When t-ZrO₂ is calculated with r2SCAN, the modulus of elasticity in shear is 71 GPa and the modulus of elasticity in tension is 188 GPa. When ZrO2 (P42/nmc) is measured, the Young's modulus is 210 GPa (tetragonal, ceramic, Y2O3-stabilised (Y-TZP)). When ZrO2 (phase not stated) is measured, the shear modulus is 95 GPa (ceramic, 298 K, dense, CaO-stabilised). When Pt₃Ag₅ in R3̄m, no. 166 is calculated with r2SCAN, the modulus of elasticity in shear is 47 GPa and the modulus of elasticity in tension is 128 GPa. When Tm₂O₂(CN₂) in P3̄m1, no. 164 is calculated with r2SCAN, the modulus of elasticity in shear is 30 GPa and the modulus of elasticity in tension is 83 GPa. When Sc₄TeS₂ in R3̄m, no. 166 is calculated with r²SCAN+rVV10, the modulus of elasticity in shear is 45 GPa and the modulus of elasticity in tension is 114 GPa. We ran r²SCAN+rVV10 on Bi₂In₂Te₅ in P3̄m1, no. 164 and found that its modulus of elasticity in shear is 15 GPa and its modulus of elasticity in tension is 40 GPa. We ran r2SCAN on CaMg(PO4)F in C2/c and found that its modulus of elasticity in shear is 46 GPa and its modulus of elasticity in tension is 121 GPa. We ran r²SCAN+rVV10 on gamma-InSe in R3m, no. 160 and found that its modulus of elasticity in shear is 16 GPa and its modulus of elasticity in tension is 40 GPa. When Mg₄TeSe₂S in Pmn2₁, no. 31 is calculated with r2SCAN, the modulus of elasticity in shear is 17 GPa and the modulus of elasticity in tension is 45 GPa. When WGeAs in C2/m, no. 12 is calculated with PBEsol, the modulus of elasticity in shear is 112 GPa and the modulus of elasticity in tension is 275 GPa. We ran r²SCAN+rVV10 on NaAc₃Se₄ in Cmmm, no. 65 and found that its modulus of elasticity in shear is 28 GPa and its modulus of elasticity in tension is 72 GPa. When RbTlGeS₃ in C2/m, no. 12 is calculated with r²SCAN+rVV10, the modulus of elasticity in shear is 8 GPa and the modulus of elasticity in tension is 21 GPa. We ran r²SCAN+rVV10 on Au₂(SeO₃)₂(SeO₄) in Cmc2₁, no. 36 and found that its modulus of elasticity in shear is 21 GPa and its modulus of elasticity in tension is 53 GPa. We ran r2SCAN on Ti4Ni4Si7 in I4/mmm and found that its modulus of elasticity in shear is 112 GPa and its modulus of elasticity in tension is 279 GPa. When Mg₄RhGa₃ in Pmm2, no. 25 is calculated with r2SCAN, the modulus of elasticity in shear is 31 GPa and the modulus of elasticity in tension is 81 GPa. When NaCuZrS₃ in Pnma, no. 62 is calculated with r2SCAN, the modulus of elasticity in shear is 21 GPa and the modulus of elasticity in tension is 55 GPa. When Mo₂BC in Cmcm, no. 63 is calculated with r2SCAN, the modulus of elasticity in shear is 196 GPa and the modulus of elasticity in tension is 493 GPa. Experiment gives it a Young's modulus of 460 GPa (orthorhombic). We ran r2SCAN on Nb₆RhAu in Pm3̄, no. 200 and found that its modulus of elasticity in shear is 86 GPa and its modulus of elasticity in tension is 225 GPa. When PrNi₄As₂ in P4₂/mnm, no. 136 is calculated with r2SCAN, the modulus of elasticity in shear is 66 GPa and the modulus of elasticity in tension is 172 GPa. When Ca₃YZn₄ in P4/mmm, no. 123 is calculated with r2SCAN, the modulus of elasticity in shear is 29 GPa and the modulus of elasticity in tension is 70 GPa. We ran r2SCAN on MgSiO₃ post-perovskite in Cmcm, no. 63 and found that its modulus of elasticity in shear is 130 GPa and its modulus of elasticity in tension is 326 GPa. Measurements on MgSiO3 (bridgmanite, Pnma) find a shear modulus of 184.2 GPa. Measurements on MgSiO3 (phase not stated) find a Young's modulus of 90 GPa (ceramic). When Ba2Bi2O5 in P21/c is calculated with r2SCAN, the modulus of elasticity in shear is 25 GPa and the modulus of elasticity in tension is 64 GPa. We ran r2SCAN on Ti2VO5 in C2/c and found that its modulus of elasticity in shear is 88 GPa and its modulus of elasticity in tension is 230 GPa. We ran r2SCAN on trirutile-type Al₂TeO₆ and found that its modulus of elasticity in shear is 147 GPa and its modulus of elasticity in tension is 363 GPa. When Ti3Pd4Zn4 in Immm is calculated with r2SCAN, the modulus of elasticity in shear is 46 GPa and the modulus of elasticity in tension is 126 GPa. When Ti₂(PO₄)₂(SO₄) in Pc, no. 7 is calculated with r²SCAN+rVV10, the modulus of elasticity in shear is 51 GPa and the modulus of elasticity in tension is 118 GPa. When Li₄ScPd₃ in Immm, no. 71 is calculated with r2SCAN, the modulus of elasticity in shear is 23 GPa and the modulus of elasticity in tension is 61 GPa. We ran r²SCAN+rVV10 on Pb₃GeS₄ in I4/mmm, no. 139 and found that its modulus of elasticity in shear is 35 GPa and its modulus of elasticity in tension is 88 GPa. When Ca₃Ga₄ in Immm, no. 71 is calculated with r2SCAN, the modulus of elasticity in shear is 21 GPa and the modulus of elasticity in tension is 54 GPa. When zincblende HgSe in F4̄3m, no. 216 is calculated with PBEsol, the modulus of elasticity in shear is 14 GPa and the modulus of elasticity in tension is 40 GPa. Experimentally, HgSe (F-43m) has a shear modulus of 14.8 GPa (isotropic average of measured elastic constants). We ran r²SCAN+rVV10 on AgMg₃Se₄ in Pm3̄m, no. 221 and found that its modulus of elasticity in shear is 42 GPa and its modulus of elasticity in tension is 105 GPa. We ran r2SCAN on kesterite Cu₂BeSnSe₄ and found that its modulus of elasticity in shear is 31 GPa and its modulus of elasticity in tension is 81 GPa. We ran r2SCAN on Ca3Au in Pnma and found that its modulus of elasticity in shear is 10 GPa and its modulus of elasticity in tension is 27 GPa.